{"compound": "TmNi2B2C", "space_group": "I4/mmm", "method": "PBEsol", "ΔH_f [eV per atom]": -0.57}
{"compound": "CeNi2Al3", "space_group": "P6/mmm", "method": "PBE0", "ΔH_f [eV per atom]": -0.68}
{"compound": "tetragonal Pt2Si", "method": "HSEsol", "ΔH_f [eV per atom]": -0.86, "experimental value": "formation enthalpy -190 kJ/mol, or -0.64 eV/atom (298.15 K, calorimetry)"}
{"compound": "hydroxyl topaz (Al2SiO4(OH)2)", "space_group": "Pnma", "method": "HSE06", "ΔH_f [eV per atom]": -2.50}
{"compound": "ThSi2-type USi2", "method": "BEEF-vdW", "ΔH_f [eV per atom]": -0.42, "experimental value": "formation enthalpy -129.7 kJ/mol (tetragonal, 298 K)"}
{"compound": "trigonal Mg3Sb2", "method": "HSE06", "ΔH_f [eV per atom]": -0.48, "experimental value": "formation enthalpy -313 kJ/mol (trigonal, 298 K)"}
{"compound": "monoclinic Ga2Se3", "method": "LAK", "ΔH_f [eV per atom]": -0.72, "experimental value": "Ga2Se3 (phase not stated): formation enthalpy -406 kJ/mol"}
{"compound": "Yb2Ti2O7", "space_group": "Fd-3m", "method": "revPBE", "ΔH_f [eV per atom]": -2.85}
{"compound": "AgAsSe2", "space_group": "R-3m", "method": "BEEF-vdW", "ΔH_f [eV per atom]": -0.05, "experimental value": "AgAsSe2 (phase not stated): formation enthalpy -54.4 kJ/mol (298 K, EMF)"}
{"compound": "chalcopyrite ZnSnAs2", "method": "r2SCAN", "ΔH_f [eV per atom]": -0.26, "experimental value": "formation enthalpy -58.6 kJ/mol"}
{"compound": "Cs3Bi2I6Cl3", "space_group": "P-3m1", "method": "revPBE+D3", "ΔH_f [eV per atom]": -1.19}
{"compound": "CeSi", "space_group": "Pnma", "method": "PBEsol", "ΔH_f [eV per atom]": -0.63}
{"compound": "KNbO3", "space_group": "Pm-3m", "method": "RPBE", "ΔH_f [eV per atom]": -2.33, "experimental value": "KNbO3 (orthorhombic perovskite, Amm2): formation enthalpy -1336 kJ/mol (powder, 298 K, oxide melt solution calorimetry with thermochemical cycle)"}
{"compound": "BaGa4Se7", "space_group": "Pc", "method": "rVV10", "ΔH_f [eV per atom]": -0.85}
{"compound": "Pb5S2I6", "space_group": "C2/m", "method": "LDA", "ΔH_f [eV per atom]": -0.57}
{"compound": "KIn(TeO3)2", "space_group": "Pnma", "method": "LAK", "ΔH_f [eV per atom]": -1.59}
{"compound": "rock-salt RbI", "space_group": "Fm-3m", "method": "revPBE", "ΔH_f [eV per atom]": -1.52, "experimental value": "formation enthalpy -79 kcal/mol (298 K)"}
{"compound": "stannite Cu2ZnSnSe4", "method": "vdW-DF3-opt2", "ΔH_f [eV per atom]": -0.36, "experimental value": "Cu2ZnSnSe4 (I-4): formation enthalpy -392 kJ/mol (calorimetry of direct synthesis from the elements)"}
{"compound": "orthorhombic Sb2Se3", "space_group": "Pnma", "method": "r2SCAN+D4", "ΔH_f [eV per atom]": -0.29, "experimental value": "formation enthalpy -127.6 kJ/mol (orthorhombic, 298 K)"}
{"compound": "Ba2BiInS5", "space_group": "Cmc21", "method": "BLYP", "ΔH_f [eV per atom]": -1.31}
{"compound": "monoclinic ZrO2", "method": "r2SCAN+D4", "ΔH_f [eV per atom]": -3.80, "experimental value": "formation enthalpy -1101 kJ/mol (at 298.15 K)"}
{"compound": "Bi3(TeO6)(BO3)", "space_group": "P63", "method": "PBE", "ΔH_f [eV per atom]": -1.43}
{"compound": "NaSb", "space_group": "P2_1/c", "method": "HSE06, corrected for spin-orbit coupling", "ΔH_f [eV per atom]": -0.40, "experimental value": "formation enthalpy -66.2 kJ/mol (at 298 K)"}
{"compound": "scacchite (MnCl2)", "method": "B3LYP", "remark": "it relaxed far from the starting structure", "ΔH_f [eV per atom]": -1.65, "experimental value": "formation enthalpy -1.666 eV/atom (298 K)"}
{"compound": "CdI2-type MgI2", "space_group": "P-3m1", "method": "HSE06", "ΔH_f [eV per atom]": -1.21, "experimental value": "formation enthalpy -364.1 kJ/mol, or -1.258 eV/atom (quoted from a thermochemical compilation)"}
{"compound": "Hf3Si2", "space_group": "P4/mbm", "method": "SCAN", "ΔH_f [eV per atom]": -0.78}
{"compound": "Fe2B2O5", "space_group": "P-1", "method": "rVV10", "ΔH_f [eV per atom]": -1.84}
{"compound": "α-SnSe", "space_group": "Pnma", "method": "r2SCAN, corrected for spin-orbit coupling", "ΔH_f [eV per atom]": -0.45, "experimental value": "formation enthalpy -88.7 kJ/mol (298.15 K)"}
{"compound": "beta1-Ni3Si", "method": "BLYP", "ΔH_f [eV per atom]": -0.28, "experimental value": "formation enthalpy -35.5 kcal/mol (β', cubic)"}
{"compound": "NaTl-type LiIn", "method": "revPBE+D3", "ΔH_f [eV per atom]": -0.32}
{"compound": "K2Te", "space_group": "Fm-3m", "method": "revPBE", "ΔH_f [eV per atom]": -1.04}
{"compound": "Ba2SmInTe5", "space_group": "Cmc21", "method": "vdW-DF-cx", "ΔH_f [eV per atom]": -1.33}